{"formula": "hexagonal CdSe (10-10) surface", "case": "7.4 Å film", "xc": "rVV10", "ionization energy [eV]": 5.6, "experiment": "CdSe (P63mc): ionisation energy 6.6 eV (photoemission threshold)"}
{"formula": "CdSnSb2 (11-20) surface", "sg": "R3m, no. 160", "case": "9.4 Å film", "xc": "PBE", "ionization energy [eV]": 4.5}
{"formula": "zinc-blende GaN (110) surface", "case": "11.2 Å film", "xc": "PBE", "ionization energy [eV]": 5.7, "experiment": "GaN (P63mc): ionisation energy 7.5 eV (p-type; sum of electron affinity and band gap)"}
{"formula": "Mg2ZnCl6", "case": "sheet", "xc": "PBEsol", "ionization energy [eV]": 7.9}